DFT results

Within DFT-r2SCAN, CaIrO3-type magnesium metagermanate is found to have a static εr of 20. Measurements on MgGeO3 (Pbca) find a static permittivity of 6.8 (polycrystal, microwave dielectric measurement). Sr2TeBr2 in R-3m (+1.5% uniaxial strain parallel to [0001]) was studied in HSE06+D3, where its cell length a equals 4.638 Å, its c lattice constant equals 30.66 Å, its calculated density equals 4.034 g/cm3, its ⟨dNN⟩ equals 3.121 Å, its minimum first-shell coordination distance d_min of Te equals 3.327 Å and its longest center-to-vertex distance in the Te coordination polyhedron equals 3.327 Å. WMoCuAl9 in P312 was studied in DFT-r2SCAN, where its cell length a equals 4.862 Å, its c lattice constant equals 8.711 Å, its calculated density equals 5.457 g/cm3 and its ⟨dNN⟩ equals 2.682 Å. MgMn2Zn4O7 in R3m (on the lattice of MgCd2Zn4O7) was studied in DFT-PBEsol, where its density of states within about 0.4 eV of the Fermi energy equals 0.101 states/eV per atom, its spin polarisation in the vicinity of the Fermi level equals 78.37 % and its largest atomic spin magnetic moment equals 4.066 μB. Within DFT-HSE06, TaMo7 in I4/mmm is found to have a theoretical band gap Eg of 0.0 eV. Within DFT-PBEsol, KSnSeS2 in P1 is found to have a hole effective mass (harmonic mean over directions) of 1.585 m_e, a Hill-averaged shear modulus GH of 7.65 GPa, a Hill-averaged Young's modulus of 20.10 GPa, a maximum phonon frequency at Γ (simulation cell) of 445.0 cm-1, a mixing enthalpy with respect to P-1 KSnS3 and P-1 KSnSe3 of 8.890 meV atom⁻¹ and a νH of 0.315. TaRu2 in Cmmm was studied in DFT-r2SCAN, where its density of states within about 0.2 eV of the Fermi energy equals 0.929 states/eV per atom. ordered Ga1.5Al0.5AsN in P3m1 was studied in DFT-HSE06, where its density of states within about 0.2 eV of the Fermi energy equals 0.050 states/eV per atom. SnCd3Te4 in I-42m was studied in DFT (LDA), where its average volume per atom equals 35 Å³ per atom. Cu2ZnSnS2Se2 in C2 was studied in optB88-vdW, where its theoretical band gap Eg equals 0.0 eV. Within SevenNet-0 (machine-learned potential), YScB4 in Immm is found to have a bulk modulus of 173 GPa. zinc-blende cadmium selenide in F-43m (-1.6% uniaxial strain parallel to [111]) was studied in PET-OMat-S (machine-learned potential), where its average volume per atom equals 30 Å³ per atom. Measurements on unstrained CdSe (P63mc) find a volume of 28.05 Å³/atom (diffraction). ordered ZrSi0.5Ge0.5O4 in I-4m2 was studied in DFT-PBEsol, where its Hill-averaged shear modulus GH equals 91.96 GPa, its Hill-averaged Young's modulus equals 241.1 GPa, its maximum phonon frequency at Γ (simulation cell) equals 960.5 cm-1, its mixing enthalpy with respect to I41/amd ZrSiO4 and I41/amd ZrGeO4 equals 6.253 meV atom⁻¹, its νH equals 0.311 and its longitudinal sound velocity vl (polycrystalline) equals 8.168 km/s. Within B3LYP, ordered Sn0.25Ge0.75S0.25Te0.75 in Pm (remark: doubtful) is found to have a theoretical band gap Eg of 0.7 eV. YSO in Cmce was studied in DFT-PBEsol, where its lowest optical phonon frequency at Γ (imaginary shown as negative) equals 74.24 cm-1. Within DFT-PBEsol, Mg2Y6Ga3Si in I4mm is found to have an average volume per atom of 23 Å³ per atom. AuInGe2O6 in R3 was studied in SevenNet-0 (machine-learned potential), where its average volume per atom equals 11 Å³ per atom. IrIn2 in I4/mcm was studied in vdW-DF3-opt2, where its average volume per atom equals 20 Å³ per atom. Within DFT (LDA), Tl2HSBr in P4mm (remark: without LO-TO splitting) is found to have an ω_max(Γ) of 2450 cm-1. rock-salt titanium nitride was studied in DFT-r2SCAN, where its density of states within about 0.2 eV of the Fermi energy equals 0.405 states/eV per atom, its mean carrier speed at the Fermi energy equals 7.306 10⁵ m/s, its direction-averaged ωp equals 7.867 eV and its ρ × λ (directional average) equals 5.988 10⁻¹⁶ Ω m². As measured, it has a plasma energy of 7 eV. Within DFT-HSE06, Cd3Hg3Se2S4 in Cm is found to have a lowest optical phonon frequency at Γ (imaginary shown as negative) of 28.25 cm-1. Within DFT-r2SCAN, IrCu8 in I4/mmm (remark: without LO-TO splitting) is found to have an ω_max(Γ) of 242 cm-1. Within DFT-r2SCAN, Ru2Ni in I4/mmm is found to have a density of states within about 0.2 eV of the Fermi energy of 1.181 states/eV per atom, a mean carrier speed at the Fermi energy of 3.848 10⁵ m/s, a direction-averaged ωp of 6.672 eV, an unscreened plasma energy in the basal plane of 7.281 eV, a c-axis Drude plasma frequency of 5.248 eV and a ρ × λ (directional average) of 5.026 10⁻¹⁶ Ω m². Within DFT-PBEsol, ordered GeS0.2Se0.6Te0.2 in R3m (at p = 3 GPa) is found to have an average volume per atom of 21 Å³ per atom. Within PET-MAD-S 1.6+D3(BJ) (machine-learned potential), ordered Sc0.2In0.6Ga0.2N in R3m (-0.75% isotropic strain within the (0001) plane) is found to have an average volume per atom of 14 Å³ per atom. FrBrCl in C2/m was studied in DFT-r2SCAN, where its minimum first-shell coordination distance d_min of Cl equals 2.845 Å and its longest center-to-vertex distance in the Cl coordination polyhedron equals 2.845 Å. antimony trisulfide in P21/c ((010)-plane biaxial strain: +1.6%, cell clamped out of plane) was studied in HLE17, where its theoretical band gap Eg equals 2.1 eV. In the lab, unstrained Sb2S3 (orthorhombic stibnite, Pnma) shows a band gap of 1.7 eV (single crystal, optical absorption). Rb2Pb2STe2 in C2/m was studied in MACE-MPA-0 (machine-learned potential), where its bulk modulus equals 12 GPa. Within DFT-PBEsol, ordered ZnSe0.4Te0.6 in R3m is found to have an average volume per atom of 26 Å³ per atom. Fe3Al2Si in P-3m1 was studied in DFT-r2SCAN, where its ΔEf equals -0.2 eV per atom. Within MACE-MPA-0 (machine-learned potential), LaInGaAl2 in Cmcm is found to have a ΔEf of -0.4 eV per atom. Co4Ga3Ge in P4/mmm (+1% uniaxial strain parallel to [110]) was studied in DFT-PBEsol, where its density of states within about 0.2 eV of the Fermi energy equals 0.552 states/eV per atom, its spin polarisation in the vicinity of the Fermi level equals 36.82 %, its largest atomic spin magnetic moment equals 0.576 μB, its elastic strain energy equals 0.580 meV atom⁻¹ and its uniaxial stress (tension positive) equals 1.852 GPa.